{"formula": "rock-salt SrS", "xc": "G0W0 with the Bethe-Salpeter equation (from r²SCAN)", "remark": "estimated for the indirect exciton, with the direct one at 4.60 eV", "theoretical Eg^opt (G0W0+BSE) [eV]": 4.07, "measured": "band gap 4.32 eV (an indirect gap, at an unstated temperature)"}
{"formula": "Ta3O6N", "sg": "Cm, no. 8", "xc": "G0W0 with the Bethe-Salpeter equation (from r²SCAN)", "remark": "estimated for the indirect exciton, with the direct one at 3.60 eV", "theoretical Eg^opt (G0W0+BSE) [eV]": 3.21}
{"formula": "sinoite (Si2ON2)", "xc": "G0W0 with the Bethe-Salpeter equation (from r²SCAN)", "theoretical Eg^opt (G0W0+BSE) [eV]": 7.09, "lowest direct exciton energy (G0W0+BSE) [eV]": 7.09, "theoretical electron–hole binding energy counted in the optical gap E_opt [eV]": 0.54}
{"formula": "Mg2TeO5", "sg": "C2/c, no. 15", "xc": "G0W0 with the Bethe-Salpeter equation (from r²SCAN)", "remark": "estimated for the indirect exciton, with the direct one at 4.94 eV", "theoretical Eg^opt (G0W0+BSE) [eV]": 4.80}
{"formula": "InVO4", "sg": "Cmcm", "xc": "G0W0 with the Bethe-Salpeter equation (from r²SCAN)", "theoretical Eg^opt (G0W0+BSE) [eV]": 4.09, "lowest direct exciton energy (G0W0+BSE) [eV]": 4.09, "theoretical electron–hole binding energy counted in the optical gap E_opt [eV]": 1.28}
{"formula": "Cu2InBSe4", "sg": "I-4, no. 82", "xc": "G0W0 with the Wannier-Mott model (from r²SCAN)", "remark": "with the binding by the Wannier-Mott model", "theoretical Eg^opt (G0W0+BSE) [eV]": 1.28, "lowest direct exciton energy (G0W0+BSE) [eV]": 1.28}
{"formula": "chalcopyrite MgGeAs2", "xc": "G0W0 with the Wannier-Mott model (from r²SCAN)", "remark": "with the binding by the Wannier-Mott model", "theoretical Eg^opt (G0W0+BSE) [eV]": 1.69, "lowest direct exciton energy (G0W0+BSE) [eV]": 1.69}
{"formula": "ordered Cd0.75Zn0.25S", "sg": "P-43m, no. 215", "xc": "G0W0 with the Wannier-Mott model (from r²SCAN)", "remark": "with the binding by the Wannier-Mott model", "theoretical Eg^opt (G0W0+BSE) [eV]": 2.49, "lowest direct exciton energy (G0W0+BSE) [eV]": 2.49}
{"formula": "Ga(NO2)(NO3)4", "sg": "C2, no. 5", "xc": "G0W0 with the Bethe-Salpeter equation (from r²SCAN)", "theoretical Eg^opt (G0W0+BSE) [eV]": 3.37, "lowest direct exciton energy (G0W0+BSE) [eV]": 3.37, "theoretical electron–hole binding energy counted in the optical gap E_opt [eV]": 2.88}
{"formula": "Sm2MgPdO6", "sg": "P2_1/c, no. 14", "xc": "G0W0 with the Bethe-Salpeter equation (from r²SCAN)", "remark": "4f levels left out", "theoretical Eg^opt (G0W0+BSE) [eV]": 2.55, "lowest direct exciton energy (G0W0+BSE) [eV]": 2.55, "theoretical electron–hole binding energy counted in the optical gap E_opt [eV]": 1.05}
{"formula": "ZnAl4As4Se", "sg": "R3m", "xc": "G0W0 with the Wannier-Mott model (from r²SCAN)", "remark": "estimated for the indirect exciton, with the direct one at 2.74 eV, and with the binding by the Wannier-Mott model", "theoretical Eg^opt (G0W0+BSE) [eV]": 2.43}
{"formula": "Sc4Ti3O12", "sg": "P-1, no. 2", "xc": "G0W0 with the Bethe-Salpeter equation (from r²SCAN)", "theoretical Eg^opt (G0W0+BSE) [eV]": 4.06, "lowest direct exciton energy (G0W0+BSE) [eV]": 4.10, "theoretical electron–hole binding energy counted in the optical gap E_opt [eV]": 0.70}
{"formula": "PrHf2F11", "sg": "Ibam, no. 72", "xc": "G0W0 with the Bethe-Salpeter equation (from r²SCAN)", "remark": "4f levels left out", "theoretical Eg^opt (G0W0+BSE) [eV]": 8.98, "lowest direct exciton energy (G0W0+BSE) [eV]": 9.07, "theoretical electron–hole binding energy counted in the optical gap E_opt [eV]": 2.23}
{"formula": "HfSe2Br2", "sg": "C2/m, no. 12", "xc": "G0W0 with the Bethe-Salpeter equation (from r²SCAN)", "theoretical Eg^opt (G0W0+BSE) [eV]": 2.12, "lowest direct exciton energy (G0W0+BSE) [eV]": 2.14, "theoretical electron–hole binding energy counted in the optical gap E_opt [eV]": 0.39}
{"formula": "ordered TlSe0.5S0.5", "sg": "Fmmm, no. 69", "xc": "G0W0 with the Wannier-Mott model (from r²SCAN)", "remark": "estimated for the indirect exciton, with the direct one at 1.53 eV, and with the binding by the Wannier-Mott model", "theoretical Eg^opt (G0W0+BSE) [eV]": 0.91}
{"formula": "NaBi5Ta4O18", "sg": "Cm, no. 8", "xc": "G0W0 with the Bethe-Salpeter equation (from r²SCAN)", "remark": "estimated for the indirect exciton, with the direct one at 4.43 eV", "theoretical Eg^opt (G0W0+BSE) [eV]": 4.25}
{"formula": "ordered Mg0.8Zn0.2O", "sg": "I4/m, no. 87", "xc": "G0W0 with the Bethe-Salpeter equation (from r²SCAN)", "remark": "estimated for the indirect exciton, with the direct one at 6.52 eV", "theoretical Eg^opt (G0W0+BSE) [eV]": 5.86}
{"formula": "Zn2SiO4", "sg": "Pbca", "xc": "G0W0 with the Bethe-Salpeter equation (from r²SCAN)", "theoretical Eg^opt (G0W0+BSE) [eV]": 5.13, "lowest direct exciton energy (G0W0+BSE) [eV]": 5.14, "theoretical electron–hole binding energy counted in the optical gap E_opt [eV]": 0.52, "measured": "Zn2SiO4 (willemite, R-3): band gap 5.4 eV"}
{"formula": "Y3ScO6", "sg": "Ia-3, no. 206", "xc": "G0W0 with the Bethe-Salpeter equation (from r²SCAN)", "theoretical Eg^opt (G0W0+BSE) [eV]": 5.42, "lowest direct exciton energy (G0W0+BSE) [eV]": 5.42, "theoretical electron–hole binding energy counted in the optical gap E_opt [eV]": 0.49}
{"formula": "CaGeO3 perovskite", "sg": "Pnma, no. 62", "xc": "G0W0 with the Bethe-Salpeter equation (from r²SCAN)", "remark": "estimated for the indirect exciton, with the direct one at 4.27 eV", "theoretical Eg^opt (G0W0+BSE) [eV]": 4.21}
{"formula": "clinopyroxene MgGeO3", "sg": "C2/c, no. 15", "xc": "G0W0 with the Bethe-Salpeter equation (from r²SCAN)", "remark": "estimated for the indirect exciton, with the direct one at 5.44 eV", "theoretical Eg^opt (G0W0+BSE) [eV]": 5.28, "measured": "MgGeO3 (Pbca): optical gap 5.68 eV (polycrystal, 295 K, diffuse reflectance)"}
{"formula": "ordered PbZr0.2Ti0.8O3", "sg": "Cmm2, no. 35", "xc": "G0W0 with the Bethe-Salpeter equation (from r²SCAN)", "theoretical Eg^opt (G0W0+BSE) [eV]": 3.23, "theoretical electron–hole binding energy counted in the optical gap E_opt [eV]": 0.62}
{"formula": "Ca3AlTi2Si3O14F", "sg": "P-1, no. 2", "xc": "G0W0 with the Bethe-Salpeter equation (from r²SCAN)", "theoretical Eg^opt (G0W0+BSE) [eV]": 4.34, "theoretical electron–hole binding energy counted in the optical gap E_opt [eV]": 1.28}
{"formula": "spinel ZnGa2O4", "sg": "Fd-3m", "xc": "G0W0 with the Bethe-Salpeter equation (from r²SCAN)", "remark": "estimated for the indirect exciton, with the direct one at 5.00 eV", "theoretical Eg^opt (G0W0+BSE) [eV]": 4.75}
{"formula": "thenardite-type Cd2SiO4", "xc": "G0W0 with the Bethe-Salpeter equation (from r²SCAN)", "remark": "estimated for the indirect exciton, with the direct one at 3.61 eV", "theoretical Eg^opt (G0W0+BSE) [eV]": 3.47}
{"formula": "BaMgO2", "sg": "P3_121, no. 152", "xc": "G0W0 with the Bethe-Salpeter equation (from r²SCAN)", "remark": "estimated for the indirect exciton, with the direct one at 5.05 eV", "theoretical Eg^opt (G0W0+BSE) [eV]": 4.94}
{"formula": "Ba2SrWO6", "sg": "C2/m, no. 12", "xc": "G0W0 with the Bethe-Salpeter equation (from r²SCAN)", "remark": "estimated for the indirect exciton, with the direct one at 3.94 eV", "theoretical Eg^opt (G0W0+BSE) [eV]": 3.81}
{"formula": "CaO", "xc": "G0W0 with the Bethe-Salpeter equation (from r²SCAN)", "remark": "estimated for the indirect exciton, with the direct one at 6.37 eV", "theoretical Eg^opt (G0W0+BSE) [eV]": 5.92, "measured": "band gap 7.0 eV"}
{"formula": "CeTeO5", "sg": "C2/c", "xc": "G0W0 with the Bethe-Salpeter equation (from r²SCAN)", "theoretical Eg^opt (G0W0+BSE) [eV]": 3.52, "lowest direct exciton energy (G0W0+BSE) [eV]": 3.60, "theoretical electron–hole binding energy counted in the optical gap E_opt [eV]": 0.74}
{"formula": "Lu2O2S", "sg": "P-3m1, no. 164", "xc": "G0W0 with the Bethe-Salpeter equation (from r²SCAN)", "theoretical Eg^opt (G0W0+BSE) [eV]": 4.54, "lowest direct exciton energy (G0W0+BSE) [eV]": 4.58, "theoretical electron–hole binding energy counted in the optical gap E_opt [eV]": 0.23, "measured": "band gap 4.48 eV (powder, diffuse reflectance)"}
{"formula": "cubic SrTiO3", "sg": "Pm-3m, no. 221", "xc": "G0W0 with the Bethe-Salpeter equation (from r²SCAN)", "remark": "estimated for the indirect exciton, with the direct one at 3.85 eV", "theoretical Eg^opt (G0W0+BSE) [eV]": 3.44, "measured": "band gap 3.1 eV (perovskite, indirect)"}
{"formula": "BaSi6ON8", "sg": "Imm2, no. 44", "xc": "G0W0 with the Bethe-Salpeter equation (from r²SCAN)", "theoretical Eg^opt (G0W0+BSE) [eV]": 5.79, "lowest direct exciton energy (G0W0+BSE) [eV]": 5.88, "theoretical electron–hole binding energy counted in the optical gap E_opt [eV]": 0.64}